Computed values

formula, space group, case, method, remark, result, measured
LaIrSi3, I4mm, -, PBEsol, -, volume 18.0 Å³/atom, volume 17.99 Å³/atom (diffraction)
BiF3, Fm-3m, started as Fm-3m, LDA, -, formation energy -2.33 eV/atom, "formation enthalpy -910.4 kJ/mol, or -2.359 eV/atom (cubic, 298 K)"
Al3As2P, "P63mc, No. 186", -, revPBE, -, theoretical smallest direct gap 1.914 eV, -
GeO2Zn, "C2/m, No. 12", at 1.5 GPa, rev-vdW-DF2, -, theoretical band gap 0.94 eV, -
CGeO8Si2, "C2, No. 5", -, PBE, -, volume 12.4 Å³/atom, -
NbSn2Te6, "C2/m, No. 12", -, optB88-vdW, "doubtful: the average over energy may be far from the value at the Fermi level itself, and can even change the other way", density of states within about 0.2 eV of the Fermi level 0.469 states/eV per atom, -
galena (PbS), -, [001] axis strained uniaxially by +0.75%, PBEsol, -, lowest optical phonon at the zone centre (negative if imaginary) 58.43 cm⁻¹, -
Al2PAs, R3m, -, PBEsol, -, bulk modulus 76 GPa, -